DFT results

Calculations on pyrochlore Sc₂Si₂O₇ in Fd3̄m, No. 227 with DFT (r2SCAN) yield a bulk modulus of 267 GPa.
With DFT (r2SCAN), we obtain for tetragonal LaYN₂ in P4/mmm, No. 123 a bulk modulus of 145 GPa.
With DFT (r2SCAN), we obtain for orthorhombic AcNi₅Si₃ in Cmcm, No. 63 a bulk modulus of 155 GPa.
Calculations on tetragonal WAl in P4/nmm, No. 129 with DFT (r2SCAN) yield a bulk modulus of 189 GPa.
Calculations on tetragonal Rh₂CdSi in P4/mmm, No. 123 with DFT (r2SCAN) yield a bulk modulus of 184 GPa.
Calculations on ScZr6N8 in Fm-3m with DFT (r2SCAN) yield a bulk modulus of 239 GPa.
Calculations on orthorhombic V₄C₃ in Cmmm, No. 65 with DFT (r2SCAN) yield a bulk modulus of 257 GPa.
With DFT (r2SCAN), we obtain for Hf3Si2 in P4/mbm a bulk modulus of 150 GPa.
Calculations on δ-WN with DFT (r2SCAN) yield a bulk modulus of 402 GPa. In experiments on it, the bulk modulus is 342 GPa (powder, hydrostatic volume compression).
Calculations on CuAu-type InGaAs₂ with r2SCAN+rVV10 yield a bulk modulus of 66 GPa.
Calculations on Ti6AlSi in P-6m2 with DFT (r2SCAN) yield a bulk modulus of 130 GPa.
With DFT (r2SCAN), we obtain for GeSi7 in P-43m a bulk modulus of 94 GPa.
Calculations on cubic Zr₃GaC in Pm3̄m, No. 221 with DFT (r2SCAN) yield a bulk modulus of 143 GPa.
With DFT (r2SCAN), we obtain for YCoSi2 in Cmcm a bulk modulus of 133 GPa.
With DFT (r2SCAN), we obtain for NbSn2 in Fddd a bulk modulus of 104 GPa.
With DFT (r2SCAN), we obtain for triclinic Mn₄Al₁₁ in P1̄, No. 2 a bulk modulus of 93 GPa.